Calculated properties

Crystal	Space group	Theory	Remark	Result	experiment
HfTiN2	R-3m, rhombohedral	Ziman's formula (on r2SCAN's electron-phonon coupling, with PBEsol's spin-orbit correction)	-	relative temperature coefficient of the electron-phonon resistivity, d(ln ρ)/dT, at 300 K 0.412 % per K	-
triclinic RuP4	-	r2SCAN+rVV10	-	elastic shear modulus 117 GPa; E-modulus 283 GPa	-
Ag7Al3(11-2) surface	C2/m, monoclinic	DFT-r2SCAN	-	work function φ 4.66 eV	-
CaNdCoO4	I4mm, tetragonal	r2SCAN+U	-	position of the strongest infrared absorption line 666 cm^-1; integrated intensity of the strongest infrared band 2020 km/mol per formula unit; ΣI_IR/V (all modes) 77.61 km/mol per Å³; ratio of strongest-line to total infrared intensity (I_max/I_tot) 32 %; maximum phonon frequency ω_max at the Gamma point (no NAC) 666 cm^-1	-
AgCdAlTe3	C222_1, orthorhombic	DFT-HSE06	-	calculated smallest direct gap 1.87 eV; calculated band gap with SOC 1.63 eV	-
Sr2CuGaO3S	P4/nmm	DFT-r2SCAN	-	bulk modulus B 104 GPa	-
NdZnAsO	P4/nmm, tetragonal	DFT-HSE06	4f levels left out	calculated E_gap 1.64 eV	optical gap = 1.9 eV (roughly, at an unstated temperature, by optical measurement)
TiTe5	Cmcm	r2SCAN+D4	-	density ρ 5.87 g/cc; energy relative to competing phases 4 meV atom⁻¹; DOS at the Fermi level 0.10 per eV per atom	-